r2SCAN run on Na2GeS3 (No. 14), neutral sulfur vacancy (V_{S}), sulfur-rich environment finished: formation energy = 1.60 eV
r2SCAN0 run on Sr4Ca11CrO16 (I4/mmm) (remark: the magnetic order is undecided) finished: net magnetic moment = 0.12 μB/atom
PBEsol run on Zr2CoP (P21/m) finished: net magnetic moment = 0.00 μB/atom
HSE06 run on Mg3N2 (No. 51) finished: theoretical band gap = 2.36 eV; vs experimental value: Mg3N2 (Ia-3): band gap 2.8 eV
r2SCAN+rVV10 run on Bi3ScBa3 (No. 64) finished: density = 6.09 g/cm³, energy above competing phases = 8 meV/atom, cohesive energy = 3.74 eV/atom
HSE06 run on AuLaO2 (No. 194) finished: theoretical least direct gap = 3.85 eV, theoretical band gap with spin-orbit coupling = 3.47 eV
r2SCAN run on Al2AgTb (No. 63) finished: volume = 19.7 Å³/atom
HSE06 run on CrCa3N4 (No. 31) finished: net magnetic moment = 0.00 μB/atom